Within HISS, KRb₃Li₄Te₄ (Pmm2) (remark: doubtful: it includes the strain energy of another functional's geometry) is found to have a total energy with respect to the I4mm-ordered phase of -0.266 meV atom⁻¹. Ta₅Sn₃ (I4/mcm) was studied in PET-MAD-S 1.6 (machine-learned potential), where its incompressibility equals 162 GPa. Si (Ia-3) (+2.4% uniaxial strain along [001]) was studied in DFT-PBEsol, where its strain energy E_s equals 5.185 meV atom⁻¹ and its applied uniaxial stress (σ > 0 for tension) equals 3.810 GPa. ZrPtSi (Pnma) (-1% uniaxial strain along [001]) was studied in DFT-PBEsol, where its strain energy E_s equals 1.527 meV atom⁻¹ and its applied uniaxial stress (σ > 0 for tension) equals -3.066 GPa. Within PET-OMAD-S (machine-learned potential), rorisite (CaFCl) (P4/nmm) (-1.2% biaxial strain in the (001) plane) is found to have a lowest ω_opt(Γ) (< 0 if imaginary) of 145.4 cm-1. Within DFT-r2SCAN, Sc3Au2Ga (P4/mmm) is found to have a lowest ω_opt(Γ) (< 0 if imaginary) of 47.86 cm-1. Within DFT-PBEsol, Ba₂SrPbTe₄ (P2/m) is found to have a directionally averaged hole effective mass (harmonic mean) of 0.533 m_0, a modulus of rigidity (Hill average) of 19.30 GPa, an aggregate Young's modulus Y (VRH) of 49.05 GPa, a Voigt-Reuss-Hill Poisson ratio ν_VRH of 0.271 and a longitudinal sound speed in the polycrystalline material of 3.239 km/s. Within TM, δ-Pd₂Al₃ (P3̄m1) is found to have a formation energy of -0.68 eV per atom. SnVMoS₆ (P3m1) (under 1 GPa pressure) was studied in rev-vdW-DF2, where its net spin moment equals 0.11 μB/atom. Fe₂CrCSn (P4/mmm) was studied in DFT-r2SCAN, where its lattice parameter a equals 3.902 Å, its unit cell dimension c equals 4.059 Å, its volumetric mass density equals 7.911 g/cm3 and its nearest-neighbor distance averaged over all atoms equals 2.128 Å. Ta₈Ru₃Zn (P4/mmm) was studied in DFT-PBEsol, where its volumetric mass density equals 15.49 g/cm3, its nearest-neighbor distance averaged over all atoms equals 2.737 Å, its lattice parameter a equals 3.201 Å, its unit cell dimension c equals 18.99 Å and its mean first-shell distance at the Ta site equals 2.945 Å. Within DFT-PBEsol, Mg₂TiGeO₆ (C2/m) is found to have a formation energy of -2.53 eV per atom. Within RPA@r2SCAN, C49-TiSi₂ is found to have a formation energy of -0.47 eV per atom. When TiSi2 (Fddd) is measured, the formation enthalpy is -171 kJ/mol (solute-solvent drop calorimetry). Within SevenNet-l3i5 (machine-learned potential), BaLaCuS₂Se (Cmcm) is found to have a volume per atom of 26.9 Å³ per atom. C₄H₂N₄S₄ (C2/c) (under 1.5 GPa pressure) was studied in HSE06+D3, where its computed electronic band gap equals 4.38 eV. Within DFT-HSE06, In₂AlP₂Sb (P3̄m1) is found to have a volume per atom of 21.3 Å³ per atom.